Benchmark for PuH2 (Fm-3m)

Density: calculated: r2SCAN 10.77 g/cm³ | lab: 10.4 g/cm³ (fcc)
Formation energy: calculated: r2SCAN -0.638 eV/atom | lab: -31.7 kcal/mol, or -0.458 eV/atom (formation enthalpy, 298 K); -33.3 kcal/mol, or -0.481 eV/atom (formation enthalpy, 298 K); -154.8 kJ/mol, or -0.5348 eV/atom (formation enthalpy)